MS0 gives chalcopyrite silver gallium telluride (under an applied pressure of 0.5 GPa) a V/N of 29.7 Å3/atom. When AgGaTe2 (I-42d) at ambient pressure is measured, the volume is 29.51 Å³/atom (diffraction). PBEsol gives TiNb4N5 (space group C2/m) (under an applied pressure of 6 GPa) a V/N of 10.1 Å3/atom. GAM predicts that CaAgAs (space group P-6m2) has a V/N of 24.2 Å3/atom. Measurements on CaAgAs (P-62m) find a volume of 21.32 Å³/atom (diffraction). r2SCAN gives Cu2ZrTe3 (space group Imm2) (at 2 GPa) a V/N of 27.8 Å3/atom. r2SCAN predicts that AgHg2InSe4 (space group P1) has a V/N of 28.9 Å3/atom. PET-OMAD-S (machine-learned potential) predicts that Ti4AlC2Se (space group P-6m2) has a V/N of 13.4 Å3/atom. PET-OMat-S (machine-learned potential) gives FeTi2Ga2 (space group P4/mbm) (under biaxial strain of +1.5% in the (001) plane) a V/N of 15.3 Å3/atom. PET-OMat-S (machine-learned potential) gives Fe3Pt (space group P2/m) a V/N of 13.0 Å3/atom. In the lab, Fe3Pt (Pm-3m) shows a volume of 14.49 Å³/atom (diffraction). PBEsol gives D023 Pd3In (uniaxial [001] strain of +1%) a V/N of 15.6 Å3/atom. r2SCAN+SOC gives GeBi2S2Te2 (space group Pmm2) (under an applied pressure of 2 GPa) a V/N of 29.1 Å3/atom. PBEsol predicts that Ti4MoRh3 (space group P4/mmm) has a V/N of 14.6 Å3/atom. r2SCAN gives alpha-silver gallium oxide (under biaxial strain of +1.5% in the (0001) plane) a V/N of 12.3 Å3/atom. Measurements on unstrained AgGaO2 (Pna21) find a volume of 13.59 Å³/atom (293 K, diffraction). r2SCAN gives wurtzite indium antimonide (space group P63mc) (uniaxial [0001] strain of -1.2%) a V/N of 35.0 Å3/atom. When unstrained InSb (F-43m) is measured, the volume is 33.85 Å³/atom (diffraction). PBEsol gives CaAu4Ag2 (space group I4/mmm) a V/N of 18.9 Å3/atom. rVV10 gives C18H10Cl2N2 (space group P21/c) a V/N of 10.1 Å3/atom. Measurements on C18H10Cl2N2 (P21/c) find a volume of 10.05 Å³/atom (113 K, diffraction). r2SCAN gives Ag2Sb2MnS6 (space group C2/m) a V/N of 21.1 Å3/atom.